First-principles data

PBEsol predicts that rock-salt NaCl has a computed band gap of 5.02 eV. Experimentally, it has a band gap of 8.75 eV (at an uncertain temperature).

r2SCAN predicts that KNaLi6Pb2O8 [P1] has a formation energy of -1.67 eV per atom.

PBE gives the (11-20) face of TiMoC [P3m1] (film 4.5 angstroms in thickness) a work function of 3.53 eV.

PBE gives a slab model of the (10-10) surface of Ti (titanium) (thickness of about 13 Å, with substitution of the outermost Ti by Ag) a density of states within about 0.2 eV of the Fermi level of 1.028 states/eV per atom, a spin polarisation near the Fermi level of 24.52 % and a largest spin moment on one atom of 0.680 μB.